Calculated properties

[HSE06@PBE] hexagonal CsMgCl₃ (112̄0), 7.4 Å slab: computed minimum direct band gap = 6.017 eV [observed: bulk CsMgCl3 (P63/mmc): band gap = 8.5 eV]
[r²SCAN] TaWMo, (100) slab, thickness: approx. 8 Å, indexing: ordered cell, substitution: Ti for outermost Mo: electron work function = 3.75 eV
[PBEsol] ScAlO3 (R3c), In substituting for Al, 1 in 8: lattice constant a = 5.109 Å, unit-cell parameter c = 13.43 Å, avg. dopant–NN distance (6 neighbors) = 2.122 Å, relative change in volume per atom = 3.758 %
[PBE] PbCdSSe (112̄0) (P3m1), 8.1 Å slab: specific surface energy = 0.22 J m⁻²
[PBEsol] ordered Zn₀.₂₅Cd₀.₇₅SeO₃ (P1̄): density ρ = 5.836 g/cm³, mean nearest-neighbour (NN) spacing = 1.831 Å, lattice constant a = 5.220 Å, unit cell dimension b = 6.187 Å, unit-cell parameter c = 8.023 Å, average distance from Cd to its 6 nearest neighbors = 2.326 Å
[HSE06@PBE] ordered W₀.₅Mo₀.₅O₃ (Pmn2₁), freestanding sheet, 2L: ionization potential (IP) = 9.29 eV
[HSE06] ScInO₃ (0001) (R3̄), 14.2 Å slab: computed band gap Eg = 4.66 eV
[PBE] L12 PtFe₃: ΔEf = -0.07 eV per atom